Compound & Space group & Case & expt. & Method & Remark & Atomic volume [Å³ per atom] \\
\hline
Co6 Ni1 Ta2 V2 & P3m1 & - & - & BEEF-vdW & - & 12.7 \\
carbon dioxide phase I & - & under an applied pressure of 2 GPa & CO2 (Pa-3) at ambient pressure: volume = 14.82 Å³/atom (150 K, diffraction) & HSE06+D3 & - & 13.0 \\
Co1 Cu1 Ti1 & P4/nmm & - & - & EAM (force field) & doubtful: it relaxed to a cell whose proportions differ from the given one's by over 8% & 13.4 \\
skutterudite LaRu$_4$Sb$_{12}$ & - & - & - & PET-OMat-S (machine-learned potential) & - & 24.3 \\
Mn5 Sc4 W1 & P4/mmm & collinear AFM, moments changing sign from one (100) plane to the next & - & PBEsol & - & 15.0 \\
Y2Hf3ScRh6 & I4mm & - & - & PBEsol & - & 17.7 \\
Ag2 Cu1 In1 & P3m1 & under an applied pressure of 8 GPa & - & PET-MAD-S 1.6 (machine-learned potential) & - & 16.1 \\
ordered Hg$_{0.25}$Zn$_{0.75}$Te & I$\bar{4}$2m & - & - & PBEsol & - & 29.4 \\
Al1 As3 Ga2 & Cmc2$_1$ & -1.5% uniaxial strain parallel to [100] & - & HSE06 & - & 22.7 \\
C1 Si1 Ti3 & Pm$\bar{3}$m & - & - & r2SCAN & - & 13.9 \\
Ba1 P2 Ti1 & R$\bar{3}$m & - & - & r²SCAN+SOC & - & 22.8 \\
Bi1 Br1 Ca4 Te2 & Cmme & - & - & PBEsol & - & 31.1 \\
Al5 Cu6 Ti1 & Cmmm & - & - & PBEsol & - & 13.1 \\
C2 Ti1 Zr2 & Immm & - & - & r2SCAN & - & 14.4 \\
Cr1 Cu2 Na2 Te4 & C2/m & - & - & PET-OMat-S (machine-learned potential) & - & 24.5 \\
C1 Si13 & I$\bar{4}$m2 & - & - & PET-OMat-S (machine-learned potential) & - & 18.8 \\